DFT results

Q: What does r2SCAN+rVV10 give for thallium indium disulfide (TlInS2) (I-42d)?
A: The mass density is 5.80 g/cm³, the E_compound − E_competing phases is 72 meV per atom and the E_coh per atom is 3.43 eV per atom.

Q: What does the study of a defect (r2SCAN+rVV10, against HSE06's band edges, with one trapped carrier's self-interaction removed) give for a Na substitutional on Cd in Cd4ZnBe3S8 (Pc)?
A: The E_form (mid-gap Fermi level, growth conditions favoring the defect) is 0.16 eV.

Task: estimate the r²SCAN result for BaLa2Ni3Sn6 (Cmcm).
Answer: total magnetic moment per atom 0.00 μB/atom

Task: estimate the r²SCAN result for Nd5NSe4 (C2/m).
Answer: mass density 7.06 g/cm³, E_compound − E_competing phases 33 meV per atom and density of states at the Fermi energy 0.34 per eV per atom

Task: estimate the r²SCAN result for Pt2Ge (I4/mmm).
Answer: mass density 15.41 g/cm³, E_compound − E_competing phases -34 meV per atom, E_coh per atom 5.49 eV per atom and density of states at the Fermi energy 0.25 per eV per atom

Q: What does r²SCAN give for Nd3NS3(1 0 0) surface (Pnma) (remark: 4f levels left out)?
A: The VBM depth below vacuum is 5.04 eV.

Q: What does r2SCAN+D4 give for Ta9S (Amm2)?
A: The formation energy per atom is -0.18 eV per atom.

Task: estimate the r2SCAN+rVV10 result for Mg9Zn2As4Te5(10-17) surface (R-3m).
Answer: surface energy γ 0.66 J/m2

Task: estimate the band alignment in G0W0 (on r2SCAN's bands) result for the (110) surface of Tl2Si2O7 (C2/m).
Answer: G₀W₀ ionisation potential (IP) 8.41 eV and depth of the G0W0 quasiparticle conduction band edge below the vacuum level 5.19 eV

Task: estimate the r²SCAN result for TiNb3Re2B4 (Cmcm).
Answer: formation energy per atom -0.79 eV per atom

Q: What does the study of a defect in HSE06 (with r2SCAN's lattice and size correction) give for Cl on S's site in MgCdS2 (I-42d)?
A: The HSE06 chlorine donor ionization energy is 0.34 eV, the acceptor transition level of the defect above the valence band maximum (HSE06) is 2.91 eV and the distance of the deepest charge transition level from the closer band edge, calculated with HSE06 is 0.34 eV.

Q: What does HSE give for LaNiO3 (R-3)?
A: The volume is 11.3 Å^3/atom.
Experiment gives LaNiO3 (R-3c) a volume of 11.25 Å³/atom (diffraction).

Q: What does r²SCAN give for LaNdWO6 (I4_1cd)?
A: The mass density is 7.09 g/cm³ and the E_compound − E_competing phases is 22 meV per atom.

Task: estimate the r2SCAN+rVV10 result for SnSb2I2 (P-3m1).
Answer: formation energy per atom -0.26 eV per atom

Q: What does r²SCAN give for Rb2ZnSnO4 (Pca2_1)?
A: The formation energy per atom is -1.69 eV per atom.

Q: What does r²SCAN give for BeAl2C2 (I-42d)?
A: The total magnetic moment per atom is 0.00 μB/atom.

Q: What does r2SCAN+rVV10 give for Ga2SiTe (I-42d)?
A: The formation energy per atom is -0.18 eV per atom.

Q: What does HSEsol give for barium titanium oxide (BaTiO3) (P-1)?
A: The computed minimum direct band gap is 5.87 eV, the computed band gap with SOC is 5.82 eV, the mass density is 4.50 g/cm³ and the E_compound − E_competing phases is 91 meV per atom.
In the lab, BaTiO3 (perovskite, P4mm) shows a density of 6.02 g/cm³. In the lab, BaTiO3 (tetragonal, P4mm) shows a smallest direct gap of 3.13 eV (single crystal, 298 K, from k^2 extrapolation, optical absorption edge) and a band gap of 3.2 eV.

Task: estimate the r²SCAN result for LaIr2Ge2(0 0 1) surface (I4/mmm).
Answer: surface energy γ 1.14 J/m2

Q: What does HSE give for Al8V7O24(BO3)F (P1)?
A: The computed band gap is 2.30 eV.

Q: What does G0W0 with spin-orbit coupling give for NaLa(O2)2 (I4_1/amd)?
A: The computed band gap is 5.99 eV.

Task: estimate the r²SCAN result for Y3Cu4Si4(1 1 4) surface (Immm).
Answer: work function Φ 3.89 eV

Task: estimate the r2SCAN+rVV10 result for Sc13Hf15N29 (P1).
Answer: formation energy per atom -2.17 eV per atom

Q: What does r²SCAN give for NiPtZn2 (P4/mmm)?
A: The total magnetic moment per atom is 0.00 μB/atom.